Crystal  Space group  System  Functional  Result  experimental value
Si7 Sn1  P3m1  -  PBEsol  density 3.040 g/cm³; mean nearest-neighbour (NN) spacing 2.381 Å; lattice constant a 3.912 Å; c-axis length 13.00 Å; avg. NN distance at the Sn site (4 neighbors) 2.523 Å  -
metacinnabar (mercury(II) sulfide)  -  -  PBEsol  density 7.583 g/cm³; mean nearest-neighbour (NN) spacing 2.548 Å; lattice constant a 5.885 Å; avg. NN distance at the Hg site (4 neighbors) 2.548 Å  density 7.7 g/cm³ (metacinnabar (α', cubic)), a = 5.841 Å (zincblende, 298 K)
MgSiPAs  R3m  -  PBEsol  density 2.963 g/cm³; mean nearest-neighbour (NN) spacing 2.349 Å; lattice constant a 3.892 Å; c-axis length 20.29 Å; avg. NN distance at the Si site (4 neighbors) 2.369 Å  -
tungsten digermanide (WGe2)  I4/mmm  -  PBEsol  density 12.24 g/cm³; mean nearest-neighbour (NN) spacing 2.673 Å; lattice constant a 3.303 Å; c-axis length 8.185 Å; avg. NN distance at the Ge site (10 neighbors) 2.713 Å  density 12.1 g/cm³ (MoSi2 type, X-ray density, Ge-rich limit of homogeneity range, X-ray powder diffraction), a = 3.32, c = 8.192 Å (β, C11b MoSi2-type, high-pressure synthesised phase)
matlockite-type BaFCl  P4/nmm  -  r2SCAN  density 4.551 g/cm³; mean nearest-neighbour (NN) spacing 2.839 Å; lattice constant a 4.400 Å; avg. NN distance at the Ba site (4 neighbors) 2.649 Å  density 4.51 g/cm³ (tetragonal, 291 K), a = 4.416, c = 7.248 Å (diffraction)
anatase hafnium(IV) oxide  -  at 9 gigapascals  r2SCAN  density 8.796 g/cm³; mean nearest-neighbour (NN) spacing 2.024 Å; shortest Hf–X distance (X any atom) 2.024 Å  HfO2 (tetragonal, P42/nmc) at ambient pressure: density 10.01 g/cm³ (high-temperature phase)
CdI2-type vanadium(IV) telluride  -  -  PBEsol  density 7.164 g/cm³; mean nearest-neighbour (NN) spacing 2.667 Å; lattice constant a 3.557 Å; c-axis length 6.475 Å; avg. NN distance at the V site (6 neighbors) 2.667 Å  a = 3.689, c = 6.405 Å (CdI2 type)
Re1 Se4 Sn1  P2/m  -  rev-vdW-DF2  density 7.395 g/cm³; mean nearest-neighbour (NN) spacing 2.556 Å; lattice constant a 5.574 Å; lattice parameter b 3.631 Å; c-axis length 6.898 Å; lattice parameter β (conventional cell) 92.87 deg  -
lead(II) zirconate (PbZrO3)  I4/m  -  r2SCAN  density 6.652 g/cm³; mean nearest-neighbour (NN) spacing 2.028 Å; lattice constant a 13.18 Å; c-axis length 3.981 Å; avg. NN distance at the Zr site (4 neighbors) 2.017 Å  PbZrO3 (Pbam): density 8.3 g/cm³
In3 Sb1 Se1 Te5  Cm  -  PBE  density 6.023 g/cm³; mean nearest-neighbour (NN) spacing 2.898 Å; lattice constant a 20.91 Å; lattice parameter b 4.268 Å; c-axis length 7.356 Å; lattice parameter β (conventional cell) 96.29 deg  -
Heusler LiAg2Sn  Fm-3m  -  PBEsol  density 8.077 g/cm³; mean nearest-neighbour (NN) spacing 2.835 Å; lattice constant a 6.548 Å; avg. NN distance at the Sn site (8 neighbors) 2.835 Å  a = 6.592 Å (293 K, diffraction)
rock-salt ZnS  Fm-3m  -  PBEsol  density 5.131 g/cm³; mean nearest-neighbour (NN) spacing 2.508 Å; lattice constant a 5.015 Å; shortest Zn–X distance (X any atom) 2.508 Å  ZnS (phase not stated): density 4.08 g/cm³